DFT results

At the r2SCAN+U level, cubic aluminum vanadate in F-43m (without spin polarization) shows a formation energy of -2.75 eV atom⁻¹.

According to r2SCAN+rVV10, SrPtAl3 in I4mm has a density of 5.87 g/cc, an energy above the convex hull of competing phases of 50 meV per atom, a crystal binding energy relative to isolated atoms of 4.57 eV atom⁻¹ and a DOS at EF of 0.40 per eV per atom.

According to r2SCAN+U, orthorhombic cobalt chromate in Cmcm has a mean atomic volume of 11.9 Å³ per atom. In experiments on CoCrO4 (Cmcm), the volume is 11.92 Å³/atom (diffraction).

At the r2SCAN+rVV10 level, Na2MgCl4 in Pbam shows a net magnetization of 0.00 μB per atom.

According to r2SCAN+D4, C2NS2Br3 in Cm has a density of 2.79 g/cc and an energy above the convex hull of competing phases of 258 meV per atom.

According to DFT-r2SCAN, orthorhombic LaPdZn in Pnma has a net magnetization of 0.00 μB per atom.

At the DFT-r2SCAN level, LaPt2Be2 in Fddd shows a calculated bandgap of 0.00 eV.

According to DFT-PBE, monoclinic Cr2F7Fe3O7 in Cm has a net magnetization of 0.26 μB per atom.

At the DFT-r2SCAN level, Na3CrS4 in I-43m shows a mean atomic volume of 21.2 Å³ per atom.

At the DFT-r2SCAN level, Ce3Np2O10 in R-3m shows a formation energy of -3.71 eV atom⁻¹.

At the DFT-r2SCAN level, trigonal Li2SSe3Ta2 in P3m1 shows a mean atomic volume of 17.4 Å³ per atom.

At the DD-r2SCANH with spin-orbit coupling level, NaCl-type lithium bromide shows a calculated bandgap of 7.73 eV. As measured, it has a band gap of 7.6 eV (NaCl structure).